CeZn5 (P6/mmm): theory against experiment

Lattice constant c: expt.: 4.265 Å (diffraction) | calculated: PBEsol 4.18 Å
Volume: expt.: 18.21 Å³/atom (diffraction); 18.06 Å³/atom (diffraction) | calculated: PET-OMat-S (machine-learned potential) 17.84 Å³/atom; r2SCAN 17.44 Å³/atom; PBEsol 16.71 Å³/atom; r²SCAN+rVV10 17.08 Å³/atom; MACE-MPA-0 (machine-learned potential) 17.74 Å³/atom
Lattice constant a: expt.: 5.43 Å (diffraction) | calculated: PBEsol 5.262 Å